| crystal | space group | case | theory | remark | result | experiment |
|---|---|---|---|---|---|---|
| rock-salt scandium monoarsenide | - | - | PET-OMAD-S (machine-learned potential) | - | cell volume per atom 19.8 A^3/atom | volume 20.39 Å³/atom (diffraction) |
| Ag2GeSiSe4 | #42 | - | PBEsol | - | electron effective mass 0.28 mₑ | - |
| Ti2FeIr2PdAl2 | #115 | +2% (001) biaxial strain, out-of-plane dimension fixed | AM05 | - | magnetic moment per atom 0.07 μB per atom | - |
| intermetallic MnReIr10 | #12 | - | HSE06 | - | DOS near EF (about ±0.4 eV) 0.605 states/eV per atom; spin polarization near EF 17.71 %; maximum spin magnetic moment on a single atom 4.096 Bohr magnetons | - |
| InSbS4 | #10 | uniaxial strain ε = -1.5% along [010] | MACE-MPA-0+D3(BJ) (machine-learned potential) | doubtful: it relaxed to a cell whose proportions differ from the given one's by over 8% | cell volume per atom 21.6 A^3/atom | - |
| La6AsP3Se2 | #5 | +2.4% (100) biaxial strain, out-of-plane dimension fixed | HISS+SOC | - | DOS near EF (about ±0.4 eV) 0.280 states/eV per atom; strain energy per atom 17.25 meV atom⁻¹; mean in-plane normal stress in the tension-positive convention 3.900 GPa | - |
| intermetallic Zr4AgAl3 | #47 | - | PET-OMAD-S (machine-learned potential) | - | bulk modulus B0 107 GPa | - |
| ScZn3GaO6 | R3m | - | LDA | - | calculated Eg (direct) 1.707 eV | - |
| rock-salt SrO | Fm-3m | +1.6% biaxial strain in the (001) plane, other dimensions held | HSE06+BSE | - | 589 nm refractive index with excitonic contributions included 2.081 | unstrained SrO (Fm-3m): refractive index 1.87 (at 589.3 nm, 293 K) |
| BeCd3SeTe3 | #25 | - | PBEsol | - | electron effective mass 0.09 mₑ | - |
| intermetallic HfTiMoNi | #216 | - | AM05 | - | enthalpy of formation -0.24 eV/atom | - |
| KRbNaInF6 | #216 | - | LDA+SOC | - | electron effective mass 0.55 mₑ | - |
| Ca4AsSbO | I4mm | - | r2SCAN | - | cell volume per atom 24.3 A^3/atom | - |
| AsSeCl | #11 | - | optB88-vdW | - | enthalpy of formation -0.47 eV/atom | - |
| LiSr2AgO4 (lithium strontium silver oxide) | #123 | uniaxial strain ε = -1.5% along [001] | HSE06 | - | calculated band-gap energy 2.35 eV | - |
| Ca2Cu2SbAs | #187 | - | PET-OMAD-S (machine-learned potential) | without LO-TO splitting | highest Γ-point phonon frequency 240 cm^-1 | - |
| Cd3HgSSe3 | #38 | - | LAK | - | enthalpy of formation -0.65 eV/atom | - |
| intermetallic ScAuAg | #107 | - | HSE06 | without LO-TO splitting | highest Γ-point phonon frequency 219 cm^-1 | - |
| Cu2HgSiSTe2Se | #8 | - | PBEsol+D3 | doubtful: it includes the strain energy of another functional's geometry | enthalpy of formation -0.18 eV/atom | - |
| Rb2MgH4 (rubidium magnesium hydride) | #139 | at the lattice parameters of Cs2MgH4 | PBEsol | - | calculated Eg (direct) 3.295 eV | - |
| Ba2Bi2O2Te3 | #12 | - | optB88-vdW | - | harmonic mean of the directional hole effective masses 0.332 mₑ | - |
| Zr2Ta2CoIrSi4 | #21 | - | MACE-MPA-0 (machine-learned potential) | - | cell volume per atom 16.3 A^3/atom | - |
| CdZn3S3Se | R3m | - | AM05 | - | electron effective mass 0.14 mₑ | - |
| Sn2PbSiO8 | #12 | at the lattice parameters of Sn2GeSiO8 | HSE06 | - | calculated Eg (direct) 3.131 eV | - |